| formula | symmetry | experimental value | functional | remark | volume [Å³/atom] |
|---|---|---|---|---|---|
| ZrRuPdSi₂ | I4̄m2 | - | DFT-PBEsol | - | 15.3 |
| PdSi₂ | Fm3̄m | - | DFT-r2SCAN | - | 16.0 |
| Sb2S5 | C2/c | - | DFT-r2SCAN | - | 25.3 |
| CsTlPb₂Cl₆ | R3 | - | DFT (LDA) | doubtful: it relaxed to a cell whose proportions differ from the given one's by over 8% | 31.5 |
| CaInGeH | P3m1 | - | DFT-HSE06 | - | 20.5 |
| Zr₄Ag | I4/mmm | - | DFT-HSE06 | - | 22.1 |
| V₂Al | Cmcm | - | r2SCAN+D3(BJ)-ATM | - | 13.7 |
| Rb₂PtS₂ | Immm | volume = 26.33 Å³/atom (diffraction) | DFT-r2SCAN | - | 26.4 |